PBEsol+SOC gives Mn3U2Si in P6_3/mmc (remark: doubtful) a net magnetization of 0.4 μB/atom.
DFT (PBEsol) predicts that half-Heusler BiNiNd has an average volume per atom of 23 Å^3/atom.
r²SCAN+SOC predicts that PtPd2Zn6 in C2/m (-2.25% biaxial strain in the (001) plane) has an electronic DOS in a window of about ±0.2 eV centered on the Fermi energy of 0.250 states/eV per atom.
DFT (PBEsol) predicts that ZnPbSSe in R-3m has an average volume per atom of 22 Å^3/atom.
HSE06 hybrid DFT gives Ta4Os2NiPdSn4 in I-4 a calculated band-gap energy of 0.8 eV.
PET-OMat-S (machine-learned potential) gives Cu4Fe2SeS3 in Cm a formation enthalpy of -0.1 eV atom⁻¹.
DFT (PBEsol) predicts that Ga2Sc2YN5 in R3m has a formation enthalpy of -1.2 eV atom⁻¹.
rVV10 gives carbon dioxide in Cmce (under 0.5 GPa) (remark: without LO-TO splitting) an ω_max(Γ) of 2297 cm^-1. In experiments on CO2 (alpha-CO2 (cubic), Pa-3), the highest zone-centre phonon is 2344 cm⁻¹ (film, 65 K, infrared transmission spectroscopy).
SCAN+rVV10 predicts that Ni2CoCuSn4 in P-3m1 has an electronic DOS in a window of about ±0.2 eV centered on the Fermi energy of 0.563 states/eV per atom.
AM05 predicts that Co5USi3 in P4/mmm (+2.25% isotropic strain within the (001) plane) has a net magnetization of 0.6 μB/atom.
MACE-MPA-0 (machine-learned potential) gives Al2MgSe4 in Aem2 a bulk modulus K of 36 GPa.
HSE06 hybrid DFT predicts that hafnium oxide in Pbcn has a calculated direct band gap of 6.439 eV. In the lab, HfO2 (phase not stated) shows a smallest direct gap of 5.9 eV.
r2SCAN meta-GGA predicts that IrNi5 in P4/mmm has an average volume per atom of 11 Å^3/atom.
DFT-LDA predicts that Ga5Cu3Ru in I-4m2 (under 20 GPa) (remark: doubtful) has an electronic DOS in a window of about ±0.2 eV centered on the Fermi energy of 0.376 states/eV per atom.
r2SCAN meta-GGA gives W2NiCoP4 in P-3m1 (under 4.5 GPa) an electronic DOS in a window of about ±0.2 eV centered on the Fermi energy of 0.301 states/eV per atom.
vdW-DF2 gives TiHfCa2O6 in I4/m (+0.8% axial strain in the [100] direction) an E(ε) − E(0) of 0.437 meV per atom and a uniaxial stress σ (positive in tension) of 1.525 GPa.
DFT (PBEsol) gives Ta2Co2Al in P4/mbm (-1.5% biaxial strain in the (001) plane) an average volume per atom of 14 Å^3/atom.
rev-vdW-DF2 gives GaAlNBi in Pmn2_1 a formation enthalpy of -0.2 eV atom⁻¹.
HSE06 hybrid DFT predicts that VTiB6 in Cm (remark: without LO-TO splitting) has an ω_max(Γ) of 877 cm^-1.
r²SCAN+SOC gives Bi2Sc6SbTe3 in C2/m (-4.5% isotropic strain within the (001) plane) an electronic DOS in a window of about ±0.4 eV centered on the Fermi energy of 0.523 states/eV per atom, an E(ε) − E(0) of 33.57 meV per atom and a mean biaxial stress (tension positive) of -4.729 GPa.
r2SCAN meta-GGA predicts that In2PdLaSi in I4mm has an average volume per atom of 23 Å^3/atom.
r²SCANh gives Sn3Mg4S7 in Imm2 (under 1 GPa) a calculated direct band gap of 1.199 eV.
mBEEF gives Al6MoNb in P4/mmm (uniaxial ε_[001] = -4.5%, ε⊥ = 0) an electronic DOS in a window of about ±0.2 eV centered on the Fermi energy of 0.445 states/eV per atom, an E(ε) − E(0) of 28.15 meV per atom and a uniaxial stress σ (positive in tension) of -13.64 GPa.
DFT-LDA predicts that NiCo2Rh in Pmm2 has an average volume per atom of 11 Å^3/atom.
GW (G₀W₀@r²SCAN) predicts that Bi2Sb4Se9 in P-1 has a calculated direct band gap of 0.327 eV.
r²SCAN+rVV10 predicts that SrLaFeSnO6 in Pc (remark: not the ground state) has a CBM effective mass of 1.67 m0.
MACE-MPA-0 (machine-learned potential) predicts that zinc-blende indium nitride (shear strain of +2.25% between the [110] and [001] directions) has an E(ε) − E(0) of 1.751 meV per atom and a σ_shear of 1.540 GPa.
MS2 gives RuK2I6 in Fm-3m a net magnetization of 0.2 μB/atom.
DFT (PBEsol) gives AgCo7 in Fmm2 (under biaxial strain of +3% in the (001) plane, other dimensions fixed) a mean nearest-neighbor separation of 2.482 Å, a shortest center-to-vertex distance in the Ag coordination polyhedron of 2.525 Å and a longest Ag bond length in the first coordination shell of 2.641 Å.
r2SCAN meta-GGA predicts that Ti4O5 in I4/m (+1% isotropic strain within the (001) plane) has an a-axis lattice constant of 6.662 Å, a lattice constant c of 4.124 Å, a crystallographic density Dx of 4.925 g/cc, a mean nearest-neighbor separation of 2.042 Å, a shortest center-to-vertex distance in the Ti coordination polyhedron of 2.015 Å and a longest Ti bond length in the first coordination shell of 2.142 Å. Experiment gives unstrained Ti4O5 (tetragonal, I4/m) a = 6.632, c = 4.156 Å (phase stable below 720 C, X-ray diffraction).
PET-OMat-S (machine-learned potential) gives Ru2VO6 in P42/mnm (on the lattice of Ta2VO6) an elastic constant C44 of 55.17 GPa, a Hill-averaged Poisson ratio of 0.236, a longitudinal sound velocity vl (polycrystalline) of 5.822 km s⁻¹, a speed of sound (shear waves, polycrystal) of 3.423 km s⁻¹ and a Debye temperature (elastic) of 492.9 K.
DD-RSH-CAM gives CrLi3O3H3 in R3 a calculated direct band gap of 4.140 eV.